Calculated properties

formula, space group, case, method, result, lab value
Tl3SbS4, P-1, -, r2SCAN, net spin moment 0.00 μB/atom, -
Na3AuSe2, R-3c, -, HSE06, calculated bandgap 2.88 eV, -
antifluorite Li2S, Fm-3m, -, HSE06, volume per atom 15.2 A^3/atom, volume 15.62 Å³/atom (diffraction)
Li2CoSnS4, Pc, -, r2SCAN, net spin moment 0.00 μB/atom, -
LiCuO2, R-3m, -, HSE06, maximum local magnetic moment 1.08 μB; saturation magnetisation μ_0M_s 0.00 T; FM stabilisation energy against the most favourable competing order -5 meV per magnetic atom, -
AgWF8, P6_3mc, -, r2SCAN+U+rVV10, E_form -2.29 eV atom⁻¹, -
TlNi2S2, I4/mmm, -, r2SCAN+rVV10, ρ 7.18 g/cm³; signed distance to the hull of all other phases (positive above) 53 meV atom⁻¹; E_coh per atom 4.06 eV atom⁻¹; D(E_F) 0.76 per eV per atom, -
NiF3, R-3, element: Li, r2SCAN+U, mean potential for lithium intercalation 5.85 V; Li intercalation capacity 219 mAh/g, -